Calculated properties

## Sc3SnB (Pm-3m), at 6 GPa
r²SCAN results
cell length a: 4.560 angstrom
calculated density: 4.631 g/cc
nearest-neighbor distance averaged over all atoms: 2.469 angstrom
observed: Sc3SnB (Pm-3m) at ambient pressure: a = 4.571 Å (diffraction)

## Ba2TiSnO6 (Pmm2)
PBE results
cell length a: 4.104 angstrom
unit-cell parameter b: 8.146 angstrom
lattice parameter c: 4.187 angstrom
calculated density: 6.373 g/cc
nearest-neighbor distance averaged over all atoms: 2.148 angstrom